DFT results

crystal & space group & system & theory & remark & result & expt. \\
\hline
SnZrSrBaO6 & Pmmm & - & PBE & - & conduction-band effective mass 0.39 m₀ & - \\
PdCo7Fe2 & P3m1 & - & PBE & - & density 9.048 g/cc; mean nearest-neighbour (NN) spacing 2.476 angstrom; a 2.542 angstrom; unit-cell edge length c 20.69 angstrom; average nearest-neighbor distance at the 12-coordinate Pd site 2.611 angstrom & - \\
Nb2ZrN3 & P-3m1 & on the lattice of TiNb2N3 & r2SCAN & - & density of states within about 0.2 eV of the Fermi energy 0.373 states/eV per atom & - \\
SnZrS4 & P3m1 & - & PBE & doubtful: it includes the strain energy of another functional's geometry & ΔEf -1.00 eV atom⁻¹ & - \\
half-Heusler PtTiGe & F-43m & - & PBEsol & - & volume 17.3 Å³/atom & - \\
PbSn2Si & Pmm2 & - & TPSS & - & calculated band gap 0.00 eV & - \\
ordered Hf0.5Zr0.5N & P-6m2 & - & PBEsol & - & a 3.142 angstrom; unit-cell edge length c 5.412 angstrom; density 10.69 g/cc; mean nearest-neighbour (NN) spacing 2.256 angstrom; minimum first-shell distance around Hf 2.250 angstrom; d_max from Hf to its first coordination shell 2.250 angstrom & - \\
Al2YInN4 & Cm & - & vdW-DF2 & - & volume 14.8 Å³/atom & - \\
HfSSe & P3m1 & - & optB88-vdW & - & isotropic shear modulus μ (Hill approximation) 26.55 GPa; Hill-averaged Young's modulus 65.09 GPa; elastic tensor component C11 131.1 GPa; elastic tensor component C12 26.10 GPa; elastic tensor component C13 11.48 GPa & - \\
SnSi6C7 & R3m & -0.75% uniaxial strain along [0001] & PBEsol & - & mean lateral strain ε_lat 0.087 % & - \\
ordered Mg0.5Zn0.5O & P-6m2 & - & MACE-MPA-0 (machine-learned potential) & - & bulk modulus B0 140 GPa & - \\
MnSr2O3 & Immm & - & r2SCAN & - & density of states within about 0.2 eV of the Fermi energy 0.100 states/eV per atom; spin polarization around the Fermi energy 4.05 %; maximum site-projected spin moment 3.471 μ_B & - \\
CdF2 & P6222 & - & PET-MAD-S 1.6 (machine-learned potential) & - & ΔEf -2.16 eV atom⁻¹ & CdF2 (Fm-3m): formation enthalpy -700.4 kJ/mol (298 K, fluorine bomb calorimetry) \\
TiLaNO2 & I212121 & - & MACE-MPA-0 (machine-learned potential) & - & volume 12.5 Å³/atom & - \\
cubic TiC & - & +2% biaxial strain in the (111) plane & MEAM (force field) & - & volume 11.1 Å³/atom & unstrained TiC (Fm-3m): volume 10.13 Å³/atom (diffraction) \\
Au3CsO2 & P-3m1 & - & PBE & doubtful & conduction-band effective mass 1.42 m₀ & - \\